{"formula": "monoclinic Y2FeCoGe4", "sg": "No. 5", "case": "C2 ordering", "xc": "hybrid DFT (HSE06)", "remark": "doubtful: it includes the strain energy of another functional's geometry", "ΔE vs. Amm2 order [meV/atom]": -3.242}
{"formula": "InGa7Se5S3", "sg": "P3m1", "case": "-4.5% biaxial strain in the (0001) plane", "xc": "rev-vdW-DF2", "cell volume per atom [Å3/atom]": 22.8}
{"formula": "tetragonal Pb3RuFe2O9", "sg": "No. 123", "xc": "vdW-DF-cx", "magnetization M [μB/atom]": 0.47}
{"formula": "cubic Rb3CoH6", "sg": "No. 225", "xc": "DFT (r2SCAN)", "enthalpy of formation [eV/atom]": -0.28}
{"formula": "orthorhombic Ba7Y3O2", "sg": "No. 65", "xc": "DFT (r2SCAN)", "remark": "doubtful: it relaxed to a cell whose proportions differ from the given one's by over 8%", "bulk modulus B [GPa]": 15}
{"formula": "monoclinic FrRbK2Cl4", "sg": "No. 10", "xc": "PET-MAD-S 1.6 (machine-learned potential)", "remark": "without LO-TO splitting", "maximum zone-center phonon frequency (no LO-TO splitting) [cm-1]": 149}
{"formula": "hexagonal CaAuBi", "sg": "No. 186", "case": "+1.5% (0001) biaxial strain", "xc": "PET-MAD-S 1.6 (machine-learned potential)", "cell volume per atom [Å3/atom]": 26.7, "measured": "unstrained CaAuBi (F-43m): volume 26.80 Å³/atom (diffraction)"}
{"formula": "rhombohedral Cd3Zn4S5Se2", "sg": "No. 160", "xc": "DFT (r2SCAN)", "me* [m₀]": 0.16}
{"formula": "tetragonal MgCdCo2Ni2In2", "sg": "No. 115", "case": "under 6 GPa pressure", "xc": "MS-PBEl", "magnetization M [μB/atom]": 0.33}
{"formula": "rhombohedral InGa4N2As3", "sg": "No. 160", "case": "+2.4% axial strain in the [11-20] direction", "xc": "DFT-PBEsol", "computed band gap [eV]": 0.00}
{"formula": "Sn2Zn2SeTe3", "sg": "Cm", "xc": "PET-MAD-S 1.6 (machine-learned potential)", "cell volume per atom [Å3/atom]": 27.8}
{"formula": "L12 Fe3Ga", "sg": "Pm-3m", "case": "spins up-up-down", "xc": "DFT (r2SCAN)", "magnetization M [μB/atom]": 0.94}
{"formula": "Mg2AgAlSe4", "sg": "I-42m", "xc": "DFT-PBEsol", "remark": "doubtful", "directionally averaged hole effective mass (harmonic mean) [m₀]": 0.542}
{"formula": "monoclinic Cu2SiS3", "case": "under 5 GPa pressure", "xc": "hybrid DFT (HSE06)", "me* [m₀]": 0.45}
{"formula": "hexagonal zirconium monotelluride (ZrTe)", "sg": "No. 187", "case": "+2.4% axial strain in the [11-20] direction", "xc": "hybrid DFT (HSE06)", "computed band gap [eV]": 0.00}
{"formula": "hexagonal Cu3Al", "sg": "No. 194", "case": "-1.5% (10-10) biaxial strain", "xc": "DFT (r2SCAN)", "density of states within about 0.2 eV of the Fermi energy [states/eV per atom]": 0.294, "strain energy [meV/atom]": 4.142, "mean in-plane normal stress in the tension-positive convention [GPa]": -3.842}
{"formula": "trigonal Ru4PtNi", "sg": "No. 156", "xc": "DFT (r2SCAN)", "crystallographic density Dx [g/cm^3]": 13.58, "average nearest-neighbor distance [angstrom]": 2.584, "lattice parameter a [angstrom]": 2.698, "cell length c [angstrom]": 12.76, "mean bond length between the Pt site and its 12 nearest neighbours [angstrom]": 2.729}
{"formula": "orthorhombic SrP6", "sg": "No. 70", "case": "under 2 GPa pressure", "xc": "DFT-PBEsol", "cell volume per atom [Å3/atom]": 18.9}
{"formula": "Ba2CaCu2Tl2O8", "sg": "I4/mmm", "case": "at 16 GPa", "xc": "DFT-PBEsol", "density of states within about 0.4 eV of the Fermi energy [states/eV per atom]": 0.154}
{"formula": "tetragonal Fr2NaLiS2", "sg": "No. 115", "xc": "PET-MAD-S 1.6 (machine-learned potential)", "bulk modulus B [GPa]": 11}
{"formula": "NaSrLaBr6", "sg": "P3", "xc": "PET-MAD-S 1.6 (machine-learned potential)", "enthalpy of formation [eV/atom]": -2.36}
{"formula": "monoclinic CsGaSe3", "sg": "No. 9", "xc": "DFT (r2SCAN)", "directionally averaged hole effective mass (harmonic mean) [m₀]": 1.514}
{"formula": "tetragonal Pt5PbGe", "sg": "No. 123", "xc": "DFT (LDA)", "elastic modulus C33 [GPa]": 284.2, "elastic modulus C44 [GPa]": 61.64, "Poisson's ratio (Voigt–Reuss–Hill average)": 0.367, "vL (polycrystal) [km s⁻¹]": 4.045, "isotropic aggregate VS [km s⁻¹]": 1.856, "Debye characteristic temperature from elastic data [K]": 244.7}
{"formula": "monoclinic NaLiMnS2", "sg": "No. 8", "xc": "PET-OMat-S (machine-learned potential)", "cell volume per atom [Å3/atom]": 19.4}
{"formula": "rhombohedral Ge3Si6C", "sg": "No. 160", "xc": "LAK", "density of states within about 0.2 eV of the Fermi energy [states/eV per atom]": 0.030}
{"formula": "Ir2CuAl4", "sg": "R-3m", "case": "+0.5% biaxial strain in the (0001) plane", "xc": "PET-OMAD-S (machine-learned potential)", "strain energy [meV/atom]": 0.680, "mean in-plane normal stress in the tension-positive convention [GPa]": 1.521}
{"formula": "tetragonal FeCo2In", "sg": "No. 123", "xc": "DFT (r2SCAN)", "cell volume per atom [Å3/atom]": 13.2, "measured": "FeCo2In (Fm-3m): volume 11.67 Å³/atom (diffraction)"}
{"formula": "triclinic C7H6ClNO2", "sg": "No. 2", "xc": "r²SCAN+D3(BJ)", "remark": "doubtful", "directionally averaged hole effective mass (harmonic mean) [m₀]": 4.500}
{"formula": "trigonal Ga3Se2S", "sg": "No. 156", "xc": "MS2", "directionally averaged hole effective mass (harmonic mean) [m₀]": 0.440}
{"formula": "trigonal Cd3SSe2", "sg": "No. 156", "case": "+2.4% axial strain in the [0001] direction", "xc": "DFT (r2SCAN)", "lattice parameter a [angstrom]": 4.250, "cell length c [angstrom]": 21.46, "crystallographic density Dx [g/cm^3]": 5.216, "average nearest-neighbor distance [angstrom]": 2.610, "distance from selenium to the closest atom in its first coordination shell [angstrom]": 2.647, "maximum first-shell bond length around selenium [angstrom]": 2.682}
{"formula": "Ag2TeBr6", "sg": "R-3", "xc": "TM", "computed lowest direct band-gap energy E_dir [eV]": 1.934}
{"formula": "tetragonal CdPb4Se5", "sg": "No. 139", "case": "at the lattice parameters of CdSn4Se5", "xc": "DFT (r2SCAN)", "elastic modulus C33 [GPa]": 154.8, "elastic modulus C44 [GPa]": 13.76, "Poisson's ratio (Voigt–Reuss–Hill average)": 0.306, "vL (polycrystal) [km s⁻¹]": 3.553, "isotropic aggregate VS [km s⁻¹]": 1.877, "Debye characteristic temperature from elastic data [K]": 208.9}